Benchmark for L12 ScPd3 (Pm-3m)

Lattice constant a
- calculated, DFT-PBE: 4.009 Å
- calculated, DFT-PBEsol: 3.944 Å
- lab: 3.969 Å (diffraction)
- lab: 3.958 Å (diffraction)
- lab: 3.982 Å (diffraction)

Volume
- calculated, rev-vdW-DF2: 15.8 Å³/atom
- calculated, LDA+SOC: 14.91 Å³/atom
- calculated, DFT-r2SCAN: 15.69 Å³/atom
- calculated, rVV10: 16.38 Å³/atom
- calculated, r2SCAN+rVV10: 15.6 Å³/atom
- calculated, SCAN: 15.59 Å³/atom
- calculated, HSE12s: 15.75 Å³/atom
- calculated, DFT-PBE: 16.1 Å³/atom
- calculated, RPBE: 16.51 Å³/atom
- calculated, PET-OMAD-S (machine-learned potential): 15.36 Å³/atom
- calculated, DFT-HSE06: 15.77 Å³/atom
- calculated, DFT-PBEsol: 15.34 Å³/atom
- calculated, DFT (LDA): 14.87 Å³/atom
- calculated, MACE-MPA-0 (machine-learned potential): 16.41 Å³/atom
- lab: 15.79 Å³/atom (diffraction)
- lab: 15.63 Å³/atom (diffraction)
- lab: 15.50 Å³/atom (diffraction)